Computed values

1. Al2InGaP3As (Cm), Mg substituting for Al (next to 2 As and 2 P), 1 in 12: PBE calculated maximum bandgap in the neighbourhood of the Fermi energy 1.165 eV, calculated highest occupied to lowest unoccupied eigenvalue gap 0.000 eV
2. rhombohedral tungsten disulfide: PBE+D3(BJ) hole effective mass (harmonic mean over directions) 0.625 mₑ; vs lab value: WS2 (single layer, P63/mmc): hole mass = 0.39 m_e (monolayer, film, 300 K, parabolic fit of ARPES bands)
3. trigonal Ga2TeSe (P3m1, trigonal), sheet, 1L: LDA (remark: doubtful) ionization potential (IP) 5.5 eV
4. orthorhombic intermetallic Cu2InAl3 (Fmm2, orthorhombic), (110) surface plane, film thickness 8.6 Å: WC (remark: doubtful: it includes the strain energy of another functional's geometry) surface energy σ 1.2 J/m²
5. orthorhombic LiSi2N3 (Cmc21, orthorhombic): revTPSS (remark: doubtful: it includes the strain energy of another functional's geometry) ΔEf -1.2 eV atom⁻¹
6. breithauptite (NiSb) (P63/mmc), Sn substituting for Sb, 1 in 16: vdW-DF-cx (remark: doubtful: it includes the strain energy of another functional's geometry) substitutional energy -0.2 eV
7. monoclinic Na5Cl3I2 (C2/m, monoclinic), (100) surface plane, film thickness 6.1 Å: PBE electron affinity (EA) 2.6 eV
8. InGa2As2Sb (P3m1), Bi substituting for Sb, 1 in 4: MACE-MPA-0 (machine-learned potential) substitutional energy 0.5 eV
9. orthorhombic Ga2AlAsSb2 (Imm2, orthorhombic), (100) surface plane, film thickness 8.6 Å: PBE+D3(BJ) ionization potential (IP) 4.7 eV
10. Sn3GeC4 (Pm): PBE density of states within about 0.4 eV of the Fermi energy 0.118 states/eV per atom, ΔH_mix relative to GeC (R-3m) and SnC (R-3m) 44.37 meV/atom
11. LaYTa2O8 (C2), neutral O vacancy (site 1 of 4), 24-atom cell, from the pure elements: AM05 (remark: doubtful: it includes the strain energy of another functional's geometry) defect formation energy 6.3 eV
12. CuSnO2 (P4mm): PBE+D3(BJ) lattice parameter a 3.847 Å, lattice constant c 4.133 Å, density 5.816 g cm⁻³, mean nearest-neighbor separation 2.032 Å, average interlayer distance d 4.133 Å
13. monoclinic In4GaSb3As2 (Cm, monoclinic): PBEsol0 (remark: doubtful: it includes the strain energy of another functional's geometry) ΔH_mix relative to In4GaAs5 (Imm2) and In4GaSb5 (Imm2) 25.69 meV/atom
14. trigonal lithium zirconium nitride (P-3m1, trigonal), (10-11) surface plane, film thickness 10.0 Å: HSE06@PBE ionization potential (IP) 4.2 eV
15. zinc-blende ZnS: PBEsol+D3 calculated minimum direct band gap 2.432 eV; vs lab value: band gap = 3.8 eV (sphalerite, p-type)
16. C40 vanadium disilicide, (0001) surface plane, film thickness 4.2 Å: PBEsol (remark: doubtful: it includes the strain energy of another functional's geometry) surface energy σ 2.4 J/m²
17. rhombohedral copper iron manganese oxide CuFeMn2O6 (R3, rhombohedral), neutral antisite iron on the copper sublattice (Fe_{Cu}), vs. pure elements, 40 atoms/cell: PBEsol defect formation energy -0.4 eV
18. tetragonal gold(I) iodide (P42/ncm, tetragonal), sheet, 1L: PBE+D3(BJ) (remark: doubtful) electron band mass 1.31 mₑ
19. tetragonal intermetallic RhCuAl2 (P4/mmm, tetragonal), (110) surface plane, film thickness 4.2 Å: LDA density of states within about 0.2 eV of the Fermi energy 0.556 states/eV per atom
20. rhombohedral GaBSb2 (R3m, rhombohedral), germanium substitutional on antimony (Ge_{Sb}) (next to 1 B and 3 Ga), with 7.14% germanium: r2SCAN lattice parameter a 3.973 Å, lattice constant c 20.03 Å, average distance from the impurity site to the 4 nearest atoms 2.305 Å, relative change in volume per atom -2.384 %
21. wurtzite-derived zinc silicon nitride, (100) surface plane, film thickness 13.1 Å: PBEsol surface energy σ 2.1 J/m²
22. orthorhombic strontium hafnium telluride SrHfTe6 (Amm2, orthorhombic): LDA+SOC density of states within about 0.2 eV of the Fermi energy 0.344 states/eV per atom
23. rhombohedral magnesium tin nitride (R3m, rhombohedral), (11-20) surface plane, film thickness 6.8 Å: PBE+D3(BJ) calculated minimum direct band gap 0.415 eV; vs lab value: bulk MgSnN2 (alloy, Fm-3m): band gap = 2.3 eV
24. trigonal GeSi3 (P3m1, trigonal), neutral vacancy on the silicon sublattice (V_{Si}) (next to 4 Si), simulation box of 72 atoms: r²SCAN+rVV10 calculated highest occupied to lowest unoccupied eigenvalue gap 0.000 eV